DFT results

When hexagonal Pt2Si3 [P63/mmc] is calculated with RPBE, the cell volume per atom is 16 A^3/atom.

We ran PET-OMAD-S+D3(BJ) (machine-learned potential) on trigonal In4Se3S [P3m1] and found that its cell volume per atom is 27 A^3/atom.

When rhombohedral GaBAs2 [R3m] is calculated with r2SCAN, the cell volume per atom is 18 A^3/atom.

We ran LDA on orthorhombic VHf2IrO8 [Cmm2] and found that its cell volume per atom is 11 A^3/atom.

We ran rigid-ion Morse (force field) on monoclinic GeSi2O6 [C2] (uniaxial [100] strain of -1%) and found that its cell volume per atom is 14 A^3/atom.

When orthorhombic PdAg2O2 [Immm] is calculated with PET-OMat-S (machine-learned potential), the cell volume per atom is 14 A^3/atom. In experiments on PdAg2O2 (Immm), the volume is 13.56 Å³/atom (diffraction).

We ran GFN1-xTB (tight binding) on trigonal Mo2Nb2SSe7 [P3m1] (under biaxial strain of -1% in the (0001) plane) and found that its cell volume per atom is 18 A^3/atom.

When cubic SiC7 [P-43m] (under biaxial strain of +1% in the (001) plane) is calculated with PET-MAD-S 1.6 (machine-learned potential), the cell volume per atom is 7 A^3/atom.

We ran PET-OMat-S (machine-learned potential) on cubic CrV [Pm-3m] and found that its cell volume per atom is 12 A^3/atom.

When Ti2SiO6 [C222] is calculated with PBEsol, the cell volume per atom is 18 A^3/atom.

When orthorhombic Al3YSc2O9 [Cmmm] is calculated with SevenNet-0 (machine-learned potential), the cell volume per atom is 10 A^3/atom.

We ran PET-MAD-S 1.6 (machine-learned potential) on antiperovskite InY3C and found that its cell volume per atom is 24 A^3/atom.

We ran SevenNet-0 (machine-learned potential) on NaIO2H2 [Cmcm] (remark: doubtful: it relaxed to a cell whose proportions differ from the given one's by over 8%) and found that its cell volume per atom is 16 A^3/atom.

We ran PBEsol on CuPt-ordered InGaSb2 [R3m] and found that its cell volume per atom is 32 A^3/atom.

When CoNi2O3 [P-3m1] is calculated with PBE, the cell volume per atom is 9 A^3/atom.

We ran PET-OMat-S (machine-learned potential) on CoRhAl2 [P4/mmm] and found that its cell volume per atom is 13 A^3/atom.

We ran PBEsol on monoclinic InSbSe3 [Cm] (P = 0.5 GPa) and found that its cell volume per atom is 31 A^3/atom.

When triclinic Ga4Al2P3As3 [P1] (uniaxial [010] strain of -2%) is calculated with r2SCAN, the cell volume per atom is 21 A^3/atom.

When wurtzite InN (under biaxial strain of -1% in the (11-20) plane) is calculated with SevenNet-l3i5+D3(BJ) (machine-learned potential), the cell volume per atom is 16 A^3/atom. In the lab, unstrained InN (P63mc) shows a volume of 15.39 Å³/atom (diffraction).

When PbCaZrNbO6 [F-43m] is calculated with PBEsol, the cell volume per atom is 13 A^3/atom.

We ran r2SCAN on trigonal NbTa2N3 [P3] (uniaxial [11-20] strain of -0.8%) and found that its cell volume per atom is 11 A^3/atom.

When cubic Cu [Fm-3m] is calculated with GFN1-xTB (tight binding), the cell volume per atom is 14 A^3/atom. When it is measured, the volume is 11.81 Å³/atom (diffraction).

When tetragonal AlSc2N3 [I4/mmm] is calculated with WC, the cell volume per atom is 10 A^3/atom.

When monoclinic Ga2In4P5As [Pm] is calculated with PBE, the cell volume per atom is 25 A^3/atom.

We ran revTPSS on tetragonal AlInSb2 [P-4m2] and found that its cell volume per atom is 32 A^3/atom.

When Tm9Co5Si8 [Immm] is calculated with PBE, the cell volume per atom is 18 A^3/atom.

When orthorhombic Al2PAs [Pmm2] is calculated with GFN1-xTB (tight binding), the cell volume per atom is 21 A^3/atom.

When monoclinic YLaO3 [C2/m] is calculated with SevenNet-0 (machine-learned potential), the cell volume per atom is 15 A^3/atom.

When hexagonal Ag3As [P63/mmc] is calculated with PET-OMAD-S (machine-learned potential), the cell volume per atom is 18 A^3/atom.

When rhombohedral AlGa2InO6 [R3] (R3 atomic arrangement with 46% mixed pairs) is calculated with PBE, the cell volume per atom is 11 A^3/atom.

We ran r2SCAN on Ta5NbSb2 [P-4m2] and found that its cell volume per atom is 18 A^3/atom.

We ran PBE on hexagonal PtSrSb [P-6m2] and found that its cell volume per atom is 27 A^3/atom.